First-principles data

CrN (P63/mmc); r²SCAN shifted to the HSE06 gap; long-wavelength index of refraction: 3.59; clamped-ion dielectric permittivity ε(∞): 12.9; refractive index at a wavelength of 589 nm: 4.22; long-wavelength birefringence: 0.646; Δn at 589 nm: 1.124; photon energy hν at the 1 per micron onset of direct absorption: 2.52 eV; vs observed: CrN (Fm-3m): refractive index = 2.466 (film, at 564 nm), electronic permittivity = 15 (film, 300 K, far-infrared ellipsometry)
Nb4Mo3Rh (Pmmm); DFT-r2SCAN; plasma energy ħω_p: 4.95 eV; Fermi velocity v_F (rms): 4.85 ×10⁵ m/s; bulk resistivity × electron mean free path: 11.0 ×10⁻¹⁶ Ω m²; minimum unscreened plasma frequency: 4.34 eV; ω_p,max: 5.26 eV; ρλ product along the best axis: 9.94 ×10⁻¹⁶ Ω m²
Rb2CN2 (C2/m); DFT-r2SCAN; electron effective mass at 4° from [101]: 0.53 m_e; electron effective mass at 3° from [10−1]: 0.65 m_e; effective electron mass in the b direction: 0.66 m_e
Sc4Mg3Co (P4/mmm); DFT-r2SCAN; formation energy: -0.12 eV/atom
GeI2 (P6_3mc); r²SCAN+rVV10; first-neighbor distance r(Ge–I): 3.00 angstrom
BaSrAuSi3 (Fmmm); DFT-r2SCAN; Ba 5p orbital occupancy per atom: 6.0; normalized first moment of the occupied Ba 5p projected density of states about E_F: -13.41 eV; Au 5d orbital occupancy per atom: 9.7; normalized first moment of the occupied Au 5d projected density of states about E_F: -5.21 eV; Si 3p orbital occupancy per atom: 3.4; normalized first moment of the occupied Si 3p projected density of states about E_F: -2.86 eV
C24H20N2O12 (P-1); r²SCAN+rVV10; Pugh ratio (K/G): 2.53; P-wave velocity V_P: 4.63 km/s; shear wave velocity: 2.35 km/s; average sound speed v_avg: 2.64 km/s; Debye characteristic temperature: 375 K; minimum lattice contribution to the thermal conductivity: 1.2 W m⁻¹ K⁻¹
Mg4RhPd (P4/mmm); DFT-r2SCAN; interband part of Im ε(ω) at a photon energy of 0.5 eV: 66; interband part of Im ε(ω) at a photon energy of 0.75 eV: 25; interband part of Im ε(ω) at a photon energy of 1 eV: 24; interband part of Im ε(ω) at a photon energy of 1.25 eV: 21; interband part of Im ε(ω) at a photon energy of 1.5 eV: 18; interband part of Im ε(ω) at a photon energy of 2 eV: 7.5
La3Pd2Ge4 (C2/m); DFT-r2SCAN (remark: metallic, and in good metals electrons carry most of the heat); Pugh ratio (K/G): 2.22; P-wave velocity V_P: 4.33 km/s; shear wave velocity: 2.30 km/s; average sound speed v_avg: 2.57 km/s; Debye characteristic temperature: 267 K; minimum lattice contribution to the thermal conductivity: 0.61 W m⁻¹ K⁻¹
TlBi2 (P6/mmm); r²SCAN+rVV10; bulk resistivity times mean free path along the axis where the product is largest: 11.9 ×10⁻¹⁶ Ω m²
Ti3WCu2 (P4/mmm); DFT-r2SCAN; elastic tensor component C11: 211 GPa; elastic tensor component C12: 136 GPa; elastic tensor component C13: 120 GPa; elastic tensor component C33: 177 GPa; elastic tensor component C44: 64.3 GPa; elastic tensor component C66: 62.0 GPa
K2Zn2Te2S (C2/m); r²SCAN+rVV10; VB1–VB2 splitting: 0.15 eV
TlIrF6 (R-3); r²SCAN shifted to the HSE06 gap; long-wavelength index of refraction: 1.93; clamped-ion dielectric permittivity ε(∞): 3.73; refractive index at a wavelength of 589 nm: 1.31; long-wavelength birefringence: 0.118; Δn at 589 nm: 0.317; photon energy hν at the 1 per micron onset of direct absorption: 1.70 eV
TlTa2S4 (Imm2); DFT-r2SCAN; calculated band gap: 0.00 eV
Mg4Pd3Cu (R-3m); DFT-r2SCAN; V/N: 15.6 Å3/atom
InAl2N3 (Cc); DFT-r2SCAN; elastic tensor component C44: 90.5 GPa; elastic tensor component C55: 84.3 GPa; elastic tensor component C66: 118 GPa; elastic tensor component C15: 45.9 GPa; elastic tensor component C25: -40.9 GPa; elastic tensor component C35: 0.3 GPa